MgBeGe2P4 (I-4) by r2SCAN → V/N 20 Å³/atom
ordered Cs1.5Na1.5P (P3m1) by SG4 → V/N 38 Å³/atom
IrPtAg2Al4 (P4mm), -1.5% uniaxial strain along [100] by r2SCAN+SOC → V/N 15 Å³/atom
TaCo2Al3 intermetallic (P4/mmm) by SevenNet-0 (machine-learned potential) → V/N 13 Å³/atom
Sc6CuTeSe (P-62m) by r2SCAN+SOC → V/N 21 Å³/atom
UGa2 intermetallic (P6/mmm) by PBEsol (remark: doubtful: the cell's symmetry or starting geometry may have kept it from a lower structure) → V/N 18 Å³/atom [experimental value: volume = 20.52 Å³/atom (diffraction)]
Sn3Si (I-42d) by PBEsol → V/N 24 Å³/atom
neptunium iridium silicide NpIr2Si2 (P4/nmm), +0.75% uniaxial strain parallel to [001] by HSE06 (remark: not the ground state) → V/N 17 Å³/atom
PdCo4Ag (F-43m) by SevenNet-l3i5 (machine-learned potential) → V/N 13 Å³/atom
ZnCd2HgS4 (I-42m) by PET-OMat-S (machine-learned potential) → V/N 25 Å³/atom
Nb2WCo4Ag intermetallic (Pmmm), -3% uniaxial strain parallel to [100] by r2SCAN → V/N 13 Å³/atom
C5H4N2O3S2 (P-1), under an applied pressure of 2 GPa by r2SCAN+D3(BJ) → V/N 10 Å³/atom [experimental value: C5H4N2O3S2 (P-1) at ambient pressure: volume = 11.38 Å³/atom (293 K, diffraction)]
titanium tin platinum sulfide Ti2SnPtS8 (P2/m), -1% equibiaxial strain in (001) by rev-vdW-DF2 → V/N 20 Å³/atom
Bi3O4I (P4/mmm) by LAK → V/N 20 Å³/atom
CuTiNS (R-3m) by r2SCAN → V/N 13 Å³/atom
Au2CoGeS4 (Pmn21), AFM stacking of FM (001) layers by r2SCAN → V/N 21 Å³/atom
cubic CaSiO3 perovskite by SevenNet-0 (machine-learned potential) → V/N 9 Å³/atom [experimental value: CaSiO3 (P-1): volume = 12.56 Å³/atom (diffraction)]
strontium hafnium nickel oxide Sr2HfNiO6 (Fm-3m) by PBEsol → V/N 12 Å³/atom
Nb4FeIr3 intermetallic (I4/mmm) by r2SCAN → V/N 15 Å³/atom
Cu2ZnGeS2Se2 (C2) by r2SCAN → V/N 20 Å³/atom
lead tin zinc telluride PbSn2ZnTe4 (Pmm2), under an applied pressure of 1.5 GPa by WC → V/N 29 Å³/atom
ordered Mg0.75Hg0.25S (P-43m) by r2SCAN-L → V/N 23 Å³/atom
Si2C3 (Imma), +0.8% biaxial strain in the (010) plane by r2SCAN+D3(BJ)-ATM → V/N 11 Å³/atom
CeLi2In intermetallic (Fm-3m) by optPBE-vdW → V/N 22 Å³/atom
InScB2N4 (P3m1) by r2SCAN → V/N 10 Å³/atom
VCrIr6 intermetallic (P4/mmm) by MACE-MPA-0 (machine-learned potential) → V/N 14 Å³/atom
HgSc4P4Te (R3m) by PBEsol → V/N 20 Å³/atom
Ca2FeRu3Si2P2 (Ima2) by PBEsol → V/N 16 Å³/atom
H4Hg2P2BrCl (Pmm2) by rev-vdW-DF2 → V/N 20 Å³/atom
C4H12F4O2Te2Pb2 (P-1), under an applied pressure of 4.5 GPa by rVV10 → V/N 10 Å³/atom
CaPtP (Pmc21) by r2SCAN → V/N 20 Å³/atom
Hf2CN (P4/mmm) by r2SCAN → V/N 12 Å³/atom